## AlInNiPd (space group F-43m, No. 216)
HSEsol results
calculated band gap: 0.00 eV

## ordered Ga0.2Al0.8Sb0.6As0.4 (space group R3m, No. 160)
GGA-PBEsol results
volume: 26.6 Å³/atom

## trifluorophosphine (space group Ama2, No. 40), pressure: 1.5 GPa
HSE06+D3(BJ) results
volume: 15.6 Å³/atom

## Ba2Zn2PSbF2 (space group P4mm)
PET-MAD-S 1.6 (machine-learned potential) results
formation energy: -2.07 eV/atom

## InO2V (space group R-3m, No. 166)
rMS-RPBEl results
remark: doubtful: the cells may be in different spin or electronic states, so their differences needn't come from the stated change
volume: 13.5 Å³/atom

## K2NiF4-type C2S (space group I4/mmm, No. 139), uniaxial [110] strain of +2.4%
MACE-MPA-0+D3(BJ) (machine-learned potential) results
volume: 10.8 Å³/atom
experiment: unstrained Ca2SiO4 (P21/c): volume = 12.37 Å³/atom (diffraction)

## Zr6PtAl2 (space group P-62m)
r²SCAN results
remark: without LO-TO splitting
highest zone-center phonon: 308 cm-1

## AsBiFr4P4 (space group Fmm2, No. 42)
AM05 results
remark: doubtful: it includes the strain energy of another functional's geometry
energy of mixing from Fr2AsP2 and Fr2BiP2 in the Fmmm structure: 1.812 meV/atom

## BaCu3O4 (space group Cmmm, No. 65), (010) plane strained biaxially by +1%
PET-OMat-S (machine-learned potential) results
energy relative to the unstrained cell: 1.281 meV/atom
mean in-plane stress, positive in tension: 1.342 GPa

## K2Mg2Si2O7 (space group P-31m), at 3 GPa
SCAN0 results
calculated band gap: 8.45 eV

## Fr2ZnF4 (space group I4/mmm)
HSEsol+SOC results
calculated smallest direct gap: 6.499 eV
hole mass (harmonic mean over directions): 1.783 m_e
shear modulus (Hill average): 14.43 GPa
Young's modulus (Hill average): 37.43 GPa
elastic constant C11: 59.52 GPa
elastic constant C12: 28.40 GPa

## AgCuFrPo2 (space group I-4m2, No. 119)
r²SCAN results
lowest optical phonon at the zone centre (negative if imaginary): 18.39 cm⁻¹

## AGGS (space group I-4, No. 82)
r²SCAN results
electron effective mass: 0.30 m_e

## Au2Mo3 (space group I4/mmm, No. 139)
GGA-PBEsol results
remark: without LO-TO splitting
highest zone-center phonon: 258 cm-1

## Na2O6TeTi (space group R3, No. 146)
RS-DDH+SOC results
calculated band gap: 5.43 eV

## HfNb4 (space group C2/m)
optB88-vdW results
volume: 18.7 Å³/atom

## Mo4TaTiW2 (space group P4/mmm, No. 123)
rSCAN results
calculated band gap: 0.00 eV

## GeSb2Se4 (space group R-3m, No. 166)
rVV10 results
volume: 26.9 Å³/atom

## ordered Al0.5In1.5GeS (space group C2, No. 5)
HSE06 results
mean distance from the Ge site to its 4 nearest neighbours: 2.561 Å

## Mo8Pd (space group I4/mmm, No. 139)
PET-MAD-S 1.6 (machine-learned potential) results
bulk modulus: 193 GPa

## Li2ScSe4Y (space group P2/m, No. 10)
r²SCAN results
mean electronic relative permittivity: 6.539
long-wavelength refractive index (mean over directions): 2.557

## LiNaO4Te (space group I-4, No. 82)
HSE06 results
remark: without LO-TO splitting
highest zone-center phonon: 817 cm-1

## rhombohedral antimony, (10-10) plane strained biaxially by +3%
HSE06 results
calculated band gap: 0.00 eV
experiment: unstrained Sb (amorphous): band gap = 0.1 eV

## Ca2MgSe3 (space group Immm)
GGA-PBEsol results
formation energy: -1.76 eV/atom